{"compound": "ordered GeS0.5Se1.5", "space_group": "#164", "method": "HSE06", "theoretical smallest direct gap [eV]": 0.641}
{"compound": "SrPdF6", "space_group": "Fm-3m", "system": "+3% biaxial strain in the (001) plane", "method": "PBEsol", "theoretical smallest direct gap [eV]": 2.034}
{"compound": "Na2Ga2O2SSe", "space_group": "#6", "method": "mBJ", "theoretical smallest direct gap [eV]": 4.479}
{"compound": "Cu2ZnSnS3Se", "space_group": "#1", "system": "under uniaxial strain of +2% in the [010] direction", "method": "PBEsol", "remark": "doubtful: the gap is so narrow that the bands may be crossed or inverted", "theoretical smallest direct gap [eV]": 0.048}
{"compound": "LuFClI", "space_group": "#160", "method": "PBEsol", "theoretical smallest direct gap [eV]": 2.858}
{"compound": "Mg3Cd3Se2Te4", "space_group": "#156", "system": "+0.5% isotropic strain within the (0001) plane", "method": "PBEsol+D3(BJ)", "theoretical smallest direct gap [eV]": 0.862}
{"compound": "Cu2SnTe3", "space_group": "Imm2", "system": "-0.8% biaxial strain in the (001) plane", "method": "HSE12s", "remark": "doubtful", "theoretical smallest direct gap [eV]": 0.419}
{"compound": "ordered GaP0.2As0.8", "space_group": "#82", "method": "HSE06", "theoretical smallest direct gap [eV]": 1.638, "experiment": "GaP0.2As0.8 (alloy, F-43m): band gap 1.62 eV (300 K)"}